Calculated properties

| crystal | symmetry | case | functional | remark | result | experiment |
|---|---|---|---|---|---|---|
| tetragonal perovskite O3RbTa | No. 99 | - | DFT (PBE) | - | average electron effective mass 0.43 m_e | - |
| O3PbSn | No. 99 | - | DFT (PBEsol) | - | average electron effective mass 0.26 m_e | - |
| WMo7N8 | Cm | - | MACE-MPA-0 (machine-learned potential) | doubtful | volume per atom 9.9 Å³ per atom | - |
| FeNbO4 | No. 65 | biaxial ε∥ = +2%, (001) plane | DFT (PBEsol) | not the ground state; doubtful | N(E) within ~0.2 eV of EF 0.176 states/eV per atom; spin polarisation in the vicinity of the Fermi level -31.01 % | - |
| MnP-type PdSi | Pnma | +2.4% biaxial strain in the (010) plane | DFT (r2SCAN) | - | computed bandgap energy 0.00 eV | unstrained PdSi (B31, Pnma): band gap = 0 eV (a metal, no gap) |
| NbO2 | No. 88 | uniaxially strained by -2.4% along [001] | DFT (PBEsol) | - | volume per atom 11.4 Å³ per atom | - |
| tetragonal AgGaS2 | - | - | DFT (PBE) | - | lowest zone-center optical phonon frequency (negative if imaginary) 35.12 cm^-1 | - |
| trigonal Se | P3221 | - | PBE+D3(BJ) | doubtful: it relaxed to a cell whose proportions differ from the given one's by over 8% | computed smallest valence-to-conduction band gap at the same k-point 0.512 eV | smallest direct gap = 1.95 eV (at an unstated temperature) |
| AgAl | No. 166 | [0001] axis strained by +2.4%, remaining dimensions unchanged | EAM (force field) | doubtful: it relaxed to a cell whose proportions differ from the given one's by over 8% | strain energy 3.881 meV per atom; uniaxial tensile stress (negative in compression) 2.862 GPa | - |
| Hf3Se8Sn | No. 12 | - | DFT-LDA | - | N(E) within ~0.4 eV of EF 0.264 states/eV per atom | - |
| Li14Mn2O9 | No. 147 | - | PBE+U | - | unit-cell parameter a 5.885 Å; c lattice constant 8.078 Å | - |
| CuPt-ordered In0.5Ga0.5P | - | biaxial ε∥ = -1%, (0001) plane | HSE06@PBE | - | computed smallest valence-to-conduction band gap at the same k-point 1.314 eV | unstrained In0.5Ga0.5P (CuPt-ordered, R3m): band gap = 1.85 eV (298 K, ordered alloy, smallest gap observed) |